PET-OMat-S (machine-learned potential) run on Y4SiPSe2 [P2/m] finished: bulk modulus = 72 GPa
PBEsol run on MnRuCoGa [F-43m] finished: bulk modulus = 231 GPa
GFN1-xTB (tight binding) run on BeCu2Cl4 [I-42m] finished: bulk modulus = 34 GPa
PET-OMat-S (machine-learned potential) run on AuBe5-type HfNi5 finished: bulk modulus = 193 GPa
PBEsol run on Na3LiTi4Ir4Sn4 [P-43m] finished: bulk modulus = 143 GPa
EAM (force field) run on Fe2Co2Ni3Au5 [Cm] finished: bulk modulus = 147 GPa
PBEsol run on Pt3Ni4Al7 [P4/mmm] finished: bulk modulus = 184 GPa
PBEsol run on chalcopyrite ZGP finished: bulk modulus = 83 GPa; vs measured: bulk modulus = 79 GPa (energy-dispersive x-ray diffraction in a diamond anvil cell)